First-principles data

Crystal & Space group & System & Method & Remark & Ionization potential [eV] & experiment \\
\hline
CrSBr & Pmmn & two-dimensional (2D) nanosheet, 2L & rev-vdW-DF2 & - & 5.88 & - \\
(11-20) ordered PbS0.5Se0.5 surface & P3m1 & 10.1 Å thin film & SCAN & - & 4.57 & - \\
Cr3AlO4Cl4 & - & neutral Cr vacancy (V_Cr) (6-fold site) in a sheet, supercell size: 24 atoms & HSE06 hybrid DFT & doubtful & 7.22 & - \\
(010) ordered Ge0.5Sn0.5O2 surface & Cmmm & 10.0 Å thin film & GGA-PBE & - & 7.16 & - \\
beta-GaS & P6_3/mmc & two-dimensional (2D) nanosheet, 2L & PBE+D3(BJ) & - & 5.94 & GaS (P63/mmc): ionisation energy 6.5 eV \\
(111) Cs2GeCl6 surface & Fm-3m & 17.7 Å thin film & GGA-PBEsol & - & 6.54 & - \\
greenockite (CdS) & - & (11-20) face, 4.1 Å thin film & HSE06@PBE & - & 6.81 & CdS (P63mc): ionisation energy 7.21 eV \\
corundum-type In2O3 & R-3c & (0001) surface, 4.9 Å film & PBEsol+D3(BJ) & - & 5.65 & In2O3 (Ia-3): ionisation energy 8.15 eV \\
Mo2SSe3 & Cm & sheet, 3 layers & PBE+D3(BJ) & doubtful & 4.59 & - \\
(010) ordered Cd0.75Hg0.25Te surface & Cm & 11.5 Å thin film & DFT-LDA & - & 5.38 & - \\
SiO2 & - & slab cut parallel to the (010) plane, approximately 9 Å thick & SCAN & - & 6.91 & - \\
(110) SiCO4 surface & C222_1 & 4.4 Å thin film & GGA-PBEsol & - & 8.55 & - \\
(11-20) ordered ZnS0.5Te0.5 surface & R3m & 8.1 Å thin film & GGA-PBEsol & - & 5.48 & - \\
(110) ordered Sc0.6In0.4N surface & I4/mmm & 9.2 Å thin film & GGA-PBEsol & - & 4.11 & - \\
(100) polar orthorhombic HfO2 surface & Pca2_1 & 5.3 Å thin film & r2SCAN meta-GGA & - & 7.61 & - \\
CsKPtCl3Br3 & R3m & (11-20) surface, 11.2 Å film & HSEsol & - & 7.49 & - \\
(10-10) ZnO surface & - & 8.4 Å thin film & HSE06@PBE & - & 7.34 & ionisation energy 7.82 eV ((10-10) face) \\
(001) wolframite-type InNbO4 surface & - & 10.4 Å thin film & HSE06@PBE & - & 8.00 & - \\
(110) tetragonal AgGaS2 surface & - & 8.2 Å thin film & GGA-PBEsol & - & 5.99 & - \\
(100) BaSeS3 surface & P2_1/m & 16.3 Å thin film & HSE06@PBE & - & 5.26 & - \\
(110) CdTe surface & - & 7.0 Å thin film & GGA-PBE & - & 5.29 & ionisation energy 5.78 eV ((110) face) \\
(11-20) ordered Hg0.2Zn0.8Se0.6Te0.4 surface & R3m & 8.3 Å thin film & r2SCAN meta-GGA & - & 5.55 & - \\
(100) ordered AgIn0.5Ga0.5Se2 surface & I-4 & 15.0 Å thin film & r2SCAN meta-GGA & - & 5.89 & - \\
(100) MgAs2O6 surface & P4_2/mnm & 4.5 Å thin film & HSE06@PBE & - & 9.73 & - \\